DFT results

compound	space group	case	theory	remark	result	expt.
Y2TiN3	Cmmm	-	HSE06	-	E_form -1.62 eV atom⁻¹	-
FeCo3Al2	P4/mmm	uniaxial strain ∥ [001]: +0.5%	PBEsol+SOC	-	D(E) averaged from about 0.2 eV below to about 0.2 eV above EF 0.413 states/eV per atom; largest atomic spin magnetic moment 2.762 μ_B; largest absolute orbital contribution to an atom's magnetic moment 0.050 μ_B	-
cubic Laves phase YCo2	Fd-3m	-	PBEsol+SOC	-	D(E) averaged from about 0.2 eV below to about 0.2 eV above EF 1.321 states/eV per atom; largest atomic spin magnetic moment 0.995 μ_B; largest absolute orbital contribution to an atom's magnetic moment 0.075 μ_B	-
FeNi3Ag	Cmcm	-	MGGAC	-	D(E) averaged from about 0.2 eV below to about 0.2 eV above EF 0.590 states/eV per atom; spin polarization P close to the Fermi level -49.85 %; largest atomic spin magnetic moment 3.237 μ_B	-
TaCrIr6	P4/mmm	-	PBEsol	-	E_form -0.42 eV atom⁻¹	-
Au3NbTe4	P-42m	-	HSE06	doubtful: it includes the strain energy of another functional's geometry	E_form -0.15 eV atom⁻¹	-
N	C222_1	at a pressure of 2 GPa	rev-vdW-DF2	-	optical absorption threshold at 10 per micron 7.442 eV; reflectivity R(λ = 589 nm) 4.520 %; refractive index at 589 nm 1.540; extinction coefficient at 589 nm 0.000; refractive index at 193 nm 1.794; extinction coefficient at 193 nm 0.000	N2 (solid) at ambient pressure: refractive index = 1.22 (4 K)
Rb3TaTe4	I-43m	-	PBEsol	-	average electron effective mass 0.77 m_0	-
Cd3Mg2Se4Te	R3m	-	r²SCAN	-	calculated minimum direct energy gap 0.778 eV	-
Pb2CuWO6	Fm-3m	-	CHGNet 0.3.0 (machine-learned potential)	-	cell volume per atom 13.2 A^3/atom	-
CaCuFeGe2	I-4m2	(001) in-plane biaxial strain of -1.2%	PBEsol	not the ground state	lattice constant a 4.007 angstrom; unit-cell parameter c 10.37 angstrom; mass density 6.080 g cm⁻³; average nearest-neighbour interatomic distance 2.534 angstrom; minimum first-shell distance around Ca 3.113 angstrom; longest Ca bond length in the first coordination shell 3.276 angstrom	-
MoAs2	C2/m	(001) in-plane biaxial strain of +2.4%	r²SCAN	-	cell volume per atom 17.5 A^3/atom	unstrained MoAs2 (C2): volume = 16.77 Å³/atom (diffraction)